{"compound": "(100)-oriented monoclinic Sr-Zn-Sn compound SrZn₂Sn₂ surface", "space_group": "P2₁/m", "system": "4.7 Å slab", "method": "PBEsol", "density of states within about 0.2 eV of the Fermi level [states/eV per atom]": 0.436}
{"compound": "LaCuIn", "space_group": "P-62m", "system": "(10-10) surface, 6.4 Å film", "method": "r2SCAN", "density of states within about 0.2 eV of the Fermi level [states/eV per atom]": 0.932}
{"compound": "cubic MgBe₇C₄ (magnesium beryllium carbide)", "space_group": "P4̄3m", "method": "HSE06", "formation energy [eV per atom]": -0.07}
{"compound": "tetragonal Hf-Nb-Al compound Hf₂NbAl", "space_group": "P4/mmm", "system": "neutral missing hafnium atom (v_{Hf}), 32-atom simulation cell", "method": "PBEsol", "density of states within about 0.4 eV of the Fermi level [states/eV per atom]": 0.977}
{"compound": "L12 TiAl3", "space_group": "Pm-3m", "method": "PBEsol+DMFT", "largest lasting moment of a d shell in the paramagnet [μB]": 0.175, "largest instantaneous moment of a d shell [μB]": 1.655}
{"compound": "cubic Sr₆ZrO₈ (strontium zirconium oxide)", "space_group": "Fm3̄m", "system": "substitutional phosphorus impurity at the oxygen site (P_{O}) (6-fold site), 12.5% P doping", "method": "r2SCAN", "lattice constant a [Å]": 10.51, "mean distance from the doped site to its 6 nearest neighbours [Å]": 2.763, "change in volume per atom [%]": 10.71}
{"compound": "Y8P3S4", "space_group": "C2/m", "system": "neutral Y vacancy (next to 2 P and 3 S), 30-atom cell", "method": "vdW-DF-cx", "density of states within about 0.4 eV of the Fermi level [states/eV per atom]": 0.367}
{"compound": "ZrMnFeP2", "space_group": "I-4m2", "system": "neutral Mn vacancy, 25-atom cell", "method": "r2SCAN", "density of states within about 0.4 eV of the Fermi level [states/eV per atom]": 0.585}
{"compound": "(112̄0)-oriented trigonal Co-Cu-Sn-Bi compound CoCuSnBi surface", "space_group": "P3m1", "system": "6.1 Å slab", "method": "r²SCAN+rVV10", "work function [eV]": 4.43}
{"compound": "(101)-oriented tetragonal Ru-Zn-Al compound Ru₂ZnAl₃ surface", "space_group": "P4/mmm", "system": "11.7 Å slab", "method": "r²SCAN-L", "density of states within about 0.2 eV of the Fermi level [states/eV per atom]": 0.313}
{"compound": "(010)-oriented orthorhombic strontium zinc oxide surface", "space_group": "Pna2₁", "system": "10.8 Å slab", "observed": "SrZnO2 (Pnma): band gap = 3.95 eV (nanostructure, optical absorption edge)", "method": "HSE06", "calculated smallest direct gap [eV]": 3.490}
{"compound": "CsKZnSn", "space_group": "Amm2", "system": "Rb on the K site, 1 out of 8", "method": "PBEsol", "calculated widest gap near the Fermi level [eV]": 0.376, "calculated gap between filled and empty levels [eV]": 0.376}